DFT results

| crystal | symmetry | system | theory | formation energy [eV atom⁻¹] | observed |
|---|---|---|---|---|---|
| scandium monotelluride | P63/mmc, #194 | - | DFT-PBE | -1.16 | - |
| Cs2Na(BF4)F2 | Amm2 | - | DFT-r2SCAN | -3.10 | - |
| RbCaScF6 (rubidium calcium scandium fluoride) | Ima2, #46 | - | DFT-r2SCAN | -3.96 | - |
| ordered Hf2Ta0.5Nb1.5O9 | P1, #1 | no spin | r2SCAN+rVV10 | -3.39 | - |
| Na3MnNbO5 (sodium manganese niobium oxide) | P-1, #2 | - | r2SCAN+U | -2.38 | - |
| TaFe3B2 | P6/mmm | - | DFT-r2SCAN | -0.17 | - |
| La-Pt compound LaPt3 | P63/mmc, #194 | - | DFT-r2SCAN | -0.84 | - |
| GeNiTe | Pc, #7 | no spin | DFT-r2SCAN | -0.15 | - |
| sodium ferrate(V) | Pmn21, #31 | - | r2SCAN+U | -1.47 | - |
| NaAuSc2O4 | P-3m1 | - | DFT-r2SCAN | -2.77 | - |
| orthorhombic holmium cobaltite | - | - | DFT-PBE | -2.30 | - |
| Eu3SnI8 | R-3m | - | r2SCAN+rVV10 | -1.51 | - |
| Tl2Te3 | C2/c | - | HSEsol | -0.20 | formation enthalpy -90.2 kJ/mol (at 298 K, by electromotive force measurements) |
| RbMnO2 (rubidium manganese oxide) | Cmcm, #63 | - | r2SCAN+U+rVV10 | -1.86 | - |
| CaCoO2 | Fd-3m | - | r2SCAN+U | -2.21 | - |
| ordered TiNI0.5Br0.5 | Pmmn, #59 | - | rev-vdW-DF2 | -1.37 | - |
| Ni2TlGe2 (nickel thallium germanide) | I4/mmm, #139 | - | r2SCAN+rVV10 | 0.07 | - |
| rhodium oxyhydroxide | R3m, #160 | - | DFT-r2SCAN | -0.97 | - |
| ordered Rb0.2Li0.8F | I41/amd, #141 | - | r2SCAN0 | -3.13 | - |
| RbBiO3 (rubidium bismuth oxide) | Cmcm, #63 | - | r2SCAN+rVV10 | -1.30 | - |
| U4BeSi3 (uranium beryllium silicide) | Pmmn, #59 | - | DFT-r2SCAN | -0.28 | - |
| Pt-Be-Al compound PtBe4Al | F-43m, #216 | - | DFT-r2SCAN | -0.47 | - |
| Ca-Mg-Sn compound Ca3MgSn2 | I-42d, #122 | - | DFT-r2SCAN | -0.62 | - |
| N2O4Sr | P-1, #2 | - | DFT-HSE06 | -1.00 | N2O4Sr (phase not stated): formation enthalpy -762.3 kJ/mol (298 K) |
| NiNbSe2 (nickel niobium selenide) | P63/mmc, #194 | - | DFT-PBE | -0.50 | - |
| Ge2Te3 | R3, #146 | - | r2SCAN+rVV10 | 0.02 | - |
| I2PZr2 | R-3m, #166 | - | r2SCAN+rVV10 | -1.34 | - |
| Bi2HgBr4 (bismuth mercury bromide) | C2/m, #12 | - | r2SCAN+D4 | -0.59 | - |
| Fe-Ir compound FeIr | P4/mmm, #123 | - | DFT-PBE | -0.10 | - |
| B2 PrZn | - | - | DFT-r2SCAN | -0.33 | - |
| LiNiAlO3 | P3112 | - | r2SCAN+U | -2.39 | - |
| CoF8GeLi | P-1, #2 | - | r2SCAN+U | -2.56 | - |